Simulation summary

compound & space group & case & experimental value & functional & calculated electronic band gap [eV] \\
\hline
α-PbO2-type O₂Sn & - & - & O2Sn (Pbcn): band gap = 3.74 eV (film, optical transmission) & r2SCAN+SOC & 2.01 \\
C₂MoTi & R-3m & at p = 9 GPa & - & GGA-PBEsol & 0.00 \\
AgB₂C₂In & P-3m1 & - & - & vdW-DF-cx & 0.00 \\
Ti2W2Cu & Cm & -1% uniaxial strain along [010] & - & GGA-PBEsol & 0.00 \\
MoNi₂Pt₂Si₄ & P3m1 & fixed CoPt₂Ni₂Si₄ cell & - & RPBE & 0.00 \\
Hf2TiCN2 & Imm2 & on the lattice of Hf2ZrCN2 & - & PW91 & 0.00 \\
O₆PbSrTi₂ & Pmm2 & at p = 12 GPa & Pb0.5Sr0.5TiO3 (alloy): optical gap = 3.55 eV (film) & GGA-PBE & 2.05 \\
ordered Cd₀.₂₅Zn₀.₇₅S₀.₇₅Te₀.₂₅ & P3m1 & - & - & GW (G0W0 from PBEsol) & 0.87 \\
GeInScTe₄ & I-4m2 & - & - & GGA-PBEsol & 0.00 \\
InGaAsSb & Pmm2 & +2.4% biaxial strain in the (001) plane & - & WC & 0.00 \\
natrite (CNa₂O₃) & - & +1% [001] uniaxial strain & - & mBJ & 7.44 \\
rutile O₂Ti & P4₂/mnm & ε_biax = +2.4% in the (001) plane & unstrained O2Ti (rutile, P42/mnm): band gap = 3.1 eV (bulk) & r²SCAN & 2.42 \\